InSn [P63/mmc]
functional: GGA-PBEsol
volume: 28.3 Å³/atom

Ag5Pb2O6 [P-31m], -1.5% biaxial strain in the (11-20) plane
functional: PET-OMat-S (machine-learned potential)
volume: 15.7 Å³/atom
measured: unstrained Ag5Pb2O6 (P-31m): volume = 15.13 Å³/atom (diffraction)

low quartz (silica), (0001) biaxial strain, ε = -0.5%
functional: non-SCC DFTB (tight binding)
volume: 12.2 Å³/atom
measured: unstrained SiO2 (P3221): volume = 12.57 Å³/atom (diffraction)

cassiterite (tin dioxide), [001] axis strained uniaxially by +3%
functional: SevenNet-0 (machine-learned potential)
volume: 12.7 Å³/atom
measured: unstrained SnO2 (P42/mnm): volume = 11.92 Å³/atom (diffraction)

In2S6Zn3 [P3m1]
functional: r2SCAN+D3(BJ)
volume: 21.2 Å³/atom
measured: volume = 22.29 Å³/atom (diffraction)

GaS6Ti2Tl [Pmm2]
functional: GGA-PBEsol
remark: doubtful
volume: 22.7 Å³/atom

MnPbSTe [R3m]
functional: GGA-PBE
remark: not the ground state
volume: 26.1 Å³/atom

As2B5NP2 [R3m]
functional: r²SCAN
volume: 11.4 Å³/atom

CoF6LiPb [P321]
functional: PBE+U
volume: 14.1 Å³/atom

HfN [P63/mmc], +3.6% uniaxial strain along [0001]
functional: GGA-PBE
volume: 11.9 Å³/atom
measured: unstrained HfN (Fm-3m): volume = 11.53 Å³/atom (diffraction)

CGeSi2 [Cm]
functional: CHGNet 0.3.0 (machine-learned potential)
remark: doubtful: it relaxed to a cell whose proportions differ from the given one's by over 8%
volume: 14.7 Å³/atom

Al4As2PSb [Pmm2], [100] axis strained uniaxially by +1.6%
functional: PBE+D4
volume: 23.7 Å³/atom